Calculated properties

With HSE06, we obtain for SSeY (Pmmn) (2 + 2 superlattice) a calculated E_gap of 1.4 eV.

Calculations on TaNbGa intermetallic (I4mm) with r2SCAN yield a near-Fermi-level density of states (DOS, window half-width ≈ 0.4 eV) of 0.788 states/eV per atom.

Calculations on W2Rh4CuNi intermetallic (P4/nmm) (2 + 2 superlattice) with PET-OMat-S (machine-learned potential) yield a V/N of 14 Å^3/atom.

Calculations on V2Ni3Pd3 intermetallic (Pmmn) (2 + 2 superlattice) with PBEsol yield a V/N of 12 Å^3/atom.

Calculations on InVO4 (I41/a) with sX-LDA yield a calculated E_gap of 3.1 eV.

With r2SCAN, we obtain for HfZrN2 (P63/mmc) an E_form of -2.1 eV/atom.

With r2SCAN, we obtain for TiNbCoNiCu2 (P3m1) (1 + 1 superlattice) an E_form of 0.0 eV/atom.

Calculations on CsNaZn2P2 (P4mm) with HSE06 yield an E_form of -0.4 eV/atom.

Calculations on inverse Heusler CoGeMn2 with r2SCAN (remark: doubtful: the run may have ended in a false, metastable or unconverged electronic or spin state) yield a total magnetic moment per atom of 2.2 Bohr magnetons per atom. As measured, CoGeMn2 (F-43m) has a saturation moment per atom of 0.7475 μB (polycrystal, 5 K, SQUID).

With G0W0+BSE, we obtain for the lead sulfide PbS2 (Pnnm) a median photon energy hν for optical transitions of 3.924 eV.

Calculations on the tin selenide SnSe2 (I-42d) with SevenNet-0 (machine-learned potential) (remark: doubtful: it relaxed to a cell whose proportions differ from the given one's by over 8%) yield a V/N of 33 Å^3/atom. Experiment gives SnSe2 (P-3m1) a volume of 25.64 Å³/atom (diffraction).

With r²SCAN+D3(BJ), we obtain for a 2D slab of BSe (two layers, turned 180°, Se over Se) an adhesion energy between the two layers of 0.205 J/m^2.